DFT results

According to DFT-HSE06, Na$_{3}$MoO$_{3}$F$_{3}$ (R3, rhombohedral) has a lattice constant a of 5.620 Å and a lattice constant c of 14.71 Å. Experimentally, it has a = 5.631, c = 14.546 Å (diffraction). According to DFT-r2SCAN, I$_{\mathrm{Te}}$ (site 2 of 4) in a sheet of TaMoTe$_{4}$ (substituted fraction x = 1/24) has a substitution energy of -0.12 eV. According to DFT-r2SCAN, Nb3W (R-3m) has a lattice constant a of 9.219 Å, a lattice constant c of 2.829 Å, a density of 11.07 g/cm³, a mean distance to the nearest neighbour of 2.823 Å and a shortest distance between two atoms of 2.823 Å. According to DFT-r2SCAN, a neutral Hf vacancy in HfCrFeAl (F-43m) (32-atom cell, from the pure elements) (remark: doubtful) has a defect formation energy of 2.89 eV. According to DFT-PBEsol, v$_{\mathrm{Sc}}^{×}$ (next to 4 In and 8 Sc) in ordered Sc$_{3}$In$_{0.5}$Ga$_{0.5}$ (P4/mmm, tetragonal) (32 atoms per supercell, pure elements as reference) has a defect formation energy of 1.54 eV. At the r²SCAN+rVV10 level, Sb$_{\mathrm{Pb}}$ in MgPbBr$_{4}$ (P2/m, monoclinic) (substituted fraction x = 1/4) shows a calculated widest gap near the Fermi level of 1.396 eV and a calculated gap between filled and empty levels of 0.912 eV. At the SevenNet-0 (machine-learned potential) level, Rb$_{4}$ThSe$_{4}$ (P$\bar{1}$, triclinic) shows a volume of 41.2 Å³/atom. At the DFT-HSE06 level, K2Ag2TiS4 (C222) shows a calculated widest gap near the Fermi level of 2.546 eV and a calculated gap between filled and empty levels of 2.546 eV. At the DFT-HSE06 level, Cd substituting for Bi (site 2 of 2) in ScBi2InO6 (R3) (1 in 8) shows a calculated widest gap near the Fermi level of 4.035 eV and a calculated gap between filled and empty levels of 0.000 eV. According to DFT (LDA), v$_{\mathrm{Al}}^{×}$ (next to 6 Al, 1 Pt and 7 Rh) in Rh$_{5}$PtAl$_{6}$ (Cmmm, orthorhombic) (36 atoms per supercell) has a density of states within about 0.4 eV of the Fermi level of 0.282 states/eV per atom. At the DFT-r2SCAN level, Se$_{\mathrm{Te}}$ in a sheet of ZrTe (substituted fraction x = 1/18) (remark: doubtful) shows a substitution energy of -0.78 eV. At the DFT (LDA) level, a (100)-oriented surface of TiGeO$_{4}$ (I$\bar{4}$m2, tetragonal) (5.6 Å thin film) (remark: doubtful: it includes the strain energy of another functional's geometry) shows a surface energy of 0.96 J/m2.